monoclinic AgPdZnSi₂ (C2, #5) by PET-OMAD-S (machine-learned potential) → mean atomic volume 16.5 Å³/atom
In4GaAs4Sb (Cm) by MACE-MPA-0+D3(BJ) (machine-learned potential) → mean atomic volume 28.6 Å³/atom
monoclinic Cu₂In₂SeS₃ (C2, #5) by PBE0-1/3 → mean atomic volume 22.2 Å³/atom
cubic SrTl (Pm3̄m, #221) by r2SCAN+D3(BJ) → mean atomic volume 32.9 Å³/atom; vs expt.: volume 32.92 Å³/atom (diffraction)